At the DFT (PBE) level, hexagonal antiperovskite Ba₃NSb(112̄0) (11.4 Å thick layer) shows a surface formation energy of 0.48 J m⁻².
At the DFT (PBEsol) level, phosphorus replacing sulfur (P_S) (1-fold site) in a sheet of As₂SSe₂ (25% P doping) (remark: doubtful) shows a work function φ of 5.01 eV.
At the DFT (PBE) level, ordered InP₀.₅As₀.₅(001) in P2₁3 (7.4 Å thick layer) (remark: doubtful: the cells may differ in a second way, such as a distortion that only some of them made, so their differences needn't come from the stated change) shows a conduction band minimum below the vacuum level of 4.03 eV.
According to DFT (PBE), ilmenite-type ZnSiO₃ has a lattice parameter a of 4.808 angstrom, a lattice parameter c of 14.01 angstrom, a volumetric mass density of 5.026 g/cc, a nearest-neighbor distance averaged over all atoms of 1.834 angstrom and an average distance between Zn and its 3 nearest neighbours of 1.998 angstrom. In the lab, it shows a = 4.746, c = 13.757 Å (ilmenite) and a density of 5.253 g/cm³ (ilmenite, X-ray density, powder X-ray diffraction).
At the PET-OMat-S (machine-learned potential) level, Fe substituting for Co in V3Co in Pm-3n (1 in 8) shows an energy of substitution of 0.00 eV.
At the DFT (PBE) level, the (11-20) surface of LiBSe2 in P3m1 (7.0 Å film) shows an ionization potential of 4.72 eV.
At the r2SCAN meta-GGA level, ZrTi2NbN4 in R3m shows a calculated band gap E_g of 0.00 eV.
According to r2SCAN+D3(BJ), Al₃PAs₂(112̄0) in P3m1 (4.0 Å thick layer) has a conduction band minimum below the vacuum level of 3.62 eV.
At the DFT-LDA level, ZB InP(110) (10.3 Å thick layer) shows an ionization potential of 5.33 eV. In experiments on it, the ionisation energy is 5.69 eV ((110) face, photothreshold).
At the rev-vdW-DF2 level, sulfur replacing bromine (S_Br) in InBr in Cmcm (25% S doping) shows a mean dopant–neighbour distance over the 5 closest atoms of 2.933 angstrom and a volumetric strain based on volume per atom of -6.741 %.
According to r2SCAN meta-GGA, Zn₂SnO₄ in Pbam (remark: doubtful: it includes the strain energy of another functional's geometry) has an E_f of -1.69 eV/atom.
According to HSE06@PBE, the (001) surface of rock-salt MgS in Fm-3m (10.4 Å film) has a conduction band minimum below the vacuum level of 2.22 eV.
According to DFT (PBEsol), iodine replacing tellurium (I_Te) in NiAs-type ZrTe (1 out of 18) (remark: doubtful: it includes the strain energy of another functional's geometry) has an energy of substitution of 0.91 eV.
At the DFT (PBEsol) level, Al2In2GaP3As2 in Pm shows an average distance between In and its 4 nearest neighbours of 2.554 angstrom and an average distance between Al and its 4 nearest neighbours of 2.411 angstrom.
At the rev-vdW-DF2 level, a free-standing 2D crystal of NbSTe in R3m (2-layer) shows a density of electronic states g(E) within roughly 0.2 eV on either side of the Fermi level of 1.112 states/eV per atom.
According to PBE+D3(BJ), ordered SnS₁.₅Se₀.₅ in R3̄m has an E_f of -0.50 eV/atom.
At the PW91 level, luzonite AlGa3As4 in P-43m shows a transverse wave speed c_T in a polycrystalline solid of 2.933 km s⁻¹ and a Debye characteristic temperature from elastic data of 336.7 K.
At the LAK level, a free-standing 2D crystal of GeSb₂Se₂Te₂ in R3m (2-layer) (remark: doubtful) shows an ionization potential of 5.62 eV.
According to DFT-LDA, a free-standing 2D crystal of 2H-MoTe₂ (4-layer) (remark: doubtful) has a directional harmonic mean hole mass ⟨1/m_h*⟩⁻¹ of 1.675 mₑ.
At the DFT (PBEsol) level, KYSO in P2/m shows a directional harmonic mean hole mass ⟨1/m_h*⟩⁻¹ of 0.523 mₑ, a Hill shear modulus of 37.62 GPa, a Young's modulus (Voigt–Reuss–Hill average) of 91.64 GPa, a Γ-point frequency of the computational cell's topmost phonon branch of 439.2 cm-1, a Poisson's ratio from the Hill-averaged bulk and shear moduli of 0.218 and a longitudinal wave velocity of the polycrystalline aggregate of 5.545 km s⁻¹.
At the DFT (PBE) level, titanium replacing indium (Ti_In) in ScInO₃ in R3c (1 out of 8) (remark: doubtful: it includes the strain energy of another functional's geometry) shows an energy of substitution of -3.27 eV.
According to r2SCAN meta-GGA, NaNO₂ in Imm2 has a lattice parameter a of 3.457 angstrom, a lattice parameter b of 5.384 angstrom, a lattice parameter c of 5.496 angstrom, a volumetric mass density of 2.240 g/cc, a nearest-neighbor distance averaged over all atoms of 1.556 angstrom and a smallest interatomic separation of 1.266 angstrom. Measurements on it find a = 3.642, b = 5.375, c = 5.653 Å (diffraction, on the paper's own axes) and a density of 2.17 g/cm³.
At the DFT (PBEsol) level, AlIn₅WO₁₂ in P1 shows an electron effective mass of 0.26 mₑ.
At the PW91 level, substitutional molybdenum (Mo_Ta) in alpha-Ta (3.12% Mo doping) shows a density of electronic states g(E) within roughly 0.4 eV on either side of the Fermi level of 1.261 states/eV per atom.
According to DFT (PBEsol), chlorine replacing oxygen (Cl_O) (site 1 of 3) in ZnSe₂O₅ in Pbcn (1 out of 20) has a lattice parameter a of 6.779 angstrom, a lattice parameter b of 10.41 angstrom, a lattice parameter c of 6.301 angstrom, a mean dopant–neighbour distance over the 2 closest atoms of 2.535 angstrom and a volumetric strain based on volume per atom of 4.052 %.
According to DFT (PBEsol), YScIn₂Al₈N₁₂ in Cm (remark: doubtful: it includes the strain energy of another functional's geometry) has an E_f of -1.22 eV/atom.
At the DFT (PBEsol) level, Zr₂GaBi(010) in Amm2 (5.9 Å thick layer) shows a nearest-neighbor distance averaged over all atoms of 2.793 angstrom, a slab thickness between the outermost nuclei of 4.492 angstrom and a smallest interatomic separation of 2.702 angstrom.
According to optB88-vdW, gray antimony (Sb) (remark: doubtful) has a density of electronic states g(E) within roughly 0.2 eV on either side of the Fermi level of 0.057 states/eV per atom.
According to PET-OMAD-S+D3(BJ) (machine-learned potential), o-HfO₂(100) in Pca2₁ (10.4 Å thick layer) has a surface formation energy of 1.97 J m⁻².
At the BLYP level, a slab cut parallel to the (001) plane of CoCu₂ (thickness ~11 Å, Ag replacing the outermost Cu atoms) shows a work function φ of 4.44 eV.
According to MACE-MPA-0 (machine-learned potential), AuSn₂(001) in I4/mmm (19.4 Å thick layer) has a surface formation energy of 0.28 J m⁻².
According to DFT (PBEsol), YVO4 in I41/amd has a low-frequency dielectric constant of 11.5. As measured, it has a static permittivity of 9.9 (polycrystal, microwave dielectric measurement).